How well do first-principles methods describe KRh2As2 (I4/mmm)?

### Lattice constant a
| source | value | notes |
|---|---|---|
| r2SCAN | 3.997 Å | calculated |
| measured | 3.987 Å | - |

### Lattice constant c
| source | value | notes |
|---|---|---|
| r2SCAN | 13.44 Å | calculated |
| measured | 13.267 Å | ThCr2Si2 type, X-ray diffraction |